According to MACE-MPA-0 (machine-learned potential), Sc2InN3 (P-3m1) has a volume per atom of 12.0 Å3/atom.

According to rev-vdW-DF2, Pb2TeS (P4/mmm) has a volume per atom of 32.2 Å3/atom.

According to r2SCAN, YLuO3 (P3m1) has a volume per atom of 13.2 Å3/atom.

Experimentally, ScAuGe (P63mc) has a volume of 18.34 Å³/atom (diffraction). At the PBE level, ScAuGe (F-43m, no. 216) shows a volume per atom of 20.7 Å3/atom.

According to PET-OMAD-S+D3(BJ) (machine-learned potential), ordered RuGe0.5Si0.5 (P21, no. 4) has a volume per atom of 13.0 Å3/atom.

At the r2SCAN+rVV10 level, SnPb3O4 (I4mm) shows a volume per atom of 19.2 Å3/atom.

Measurements on Ag2F (P-3m1) find a volume of 14.56 Å³/atom (diffraction). According to LDA, Ag2F (P-3m1, no. 164) has a volume per atom of 13.7 Å3/atom.

At the Stillinger-Weber (force field) level, Cd3Hg3S3Te2Se (P31m) shows a volume per atom of 28.2 Å3/atom.

According to PET-MAD-S 1.6 (machine-learned potential), CuZn2InSe4 (Fmm2) has a volume per atom of 23.6 Å3/atom.

At the PET-MAD-S 1.6 (machine-learned potential) level, Cu12Sn2SiGe (Fmm2, no. 42) shows a volume per atom of 13.0 Å3/atom.

At the r2SCAN level, ThAl3 (P63/mmc, no. 194) shows a volume per atom of 21.2 Å3/atom.

Measurements on ZnSiO3 (C2/c) find a volume of 11.05 Å³/atom (diffraction). According to rigid-ion Morse (force field), ZnSiO3 (C2/m) (remark: doubtful: it relaxed to a cell whose proportions differ from the given one's by over 8%) has a volume per atom of 10.8 Å3/atom.

According to r2SCAN+D3(BJ), Al8Te2Se3S3 (Cm, no. 8) has a volume per atom of 25.3 Å3/atom.

According to MACE-MPA-0 (machine-learned potential), Li18SbAs5 (P-62m, no. 189) has a volume per atom of 16.9 Å3/atom.

At the PET-MAD-S 1.6 (machine-learned potential) level, Sc4YN5 (C2/m, no. 12) shows a volume per atom of 11.9 Å3/atom.

When KO3Cl (P21/m) is measured, the volume is 17.05 Å³/atom (diffraction). At the PET-MAD-S 1.6 (machine-learned potential) level, monoclinic KO3Cl shows a volume per atom of 17.1 Å3/atom.

At the PBE level, CoNiGe2 (Pmc21, no. 26) shows a volume per atom of 13.5 Å3/atom.

According to LDA, BiSbSeTe2 (Pm, no. 6) has a volume per atom of 30.3 Å3/atom.

According to PBEsol, Ge2Sc2SeTe4 (Cm, no. 8) has a volume per atom of 27.0 Å3/atom.

At the rVV10 level, ordered Sn0.75Ge0.25I2 (R-3m, no. 166) shows a volume per atom of 40.5 Å3/atom.

According to PET-OMAD-S (machine-learned potential), B4P3N (P-43m, no. 215) has a volume per atom of 10.0 Å3/atom.

Experimentally, BaFe2As2 (I4/mmm) has a volume of 20.43 Å³/atom (293 K, diffraction). According to CHGNet 0.3.0 (machine-learned potential), Ba-122 (BaFe2As2) has a volume per atom of 20.1 Å3/atom.

According to rigid-ion Morse (force field), MgZnSnO4 (Imma, no. 74) has a volume per atom of 11.4 Å3/atom.

According to LDA, InScTe3 (Cm) has a volume per atom of 29.4 Å3/atom.

At the PET-OMAD-S (machine-learned potential) level, SnHfGe2 (R3m) shows a volume per atom of 28.0 Å3/atom.

According to PBEsol, MoRu (P-6m2, no. 187) has a volume per atom of 14.3 Å3/atom.

According to PBE, BaCaTi2O6 (P4/mmm) has a volume per atom of 12.4 Å3/atom.

According to PBEsol, Sn3SiO8 (P2) has a volume per atom of 10.8 Å3/atom.

According to SevenNet-l3i5 (machine-learned potential), CoAl4 (R-3m, no. 166) has a volume per atom of 15.0 Å3/atom.

According to MACE-MPA-0 (machine-learned potential), NbPt2Al3 (Pmc21) (remark: doubtful: it relaxed to a cell whose proportions differ from the given one's by over 8%) has a volume per atom of 15.5 Å3/atom.

At the MACE-MPA-0 (machine-learned potential) level, MnFePtCo (P4mm, no. 99) (remark: doubtful: it relaxed to a cell whose proportions differ from the given one's by over 8%) shows a volume per atom of 13.2 Å3/atom.

In the lab, ZnTe (P63mc) shows a volume of 27.59 Å³/atom (diffraction). At the PBEsol level, wurtzite ZnTe (P63mc) shows a volume per atom of 28.0 Å3/atom.